crystal, symmetry, theory, remark, volume [Å³/atom], experiment
InAlGa2As2P2, Pm, MACE-MPA-0 (machine-learned potential), -, 23.6, -
α-Co, "P6_3/mmc, hexagonal", r2SCAN, -, 10.6, volume = 11.07 Å³/atom (diffraction)
ordered InP0.5As0.25Sb0.25, "R3m, rhombohedral", GFN1-xTB (tight binding), -, 28.6, -
ordered CdS0.75Te0.25, "R-3m, rhombohedral", r2SCAN, doubtful, 22.1, -
HfSSe, P3m1, PET-OMat-S+D3(BJ) (machine-learned potential), -, 22.9, -
ordered Ga0.2Sc0.6Al0.2N, "Cm, monoclinic", MS2, -, 10.5, -
MgMnSe2, "P-4m2, tetragonal", AM05+U, -, 26.3, -
Li2TaNbS6, R3, MACE-MPA-0 (machine-learned potential), -, 19.6, -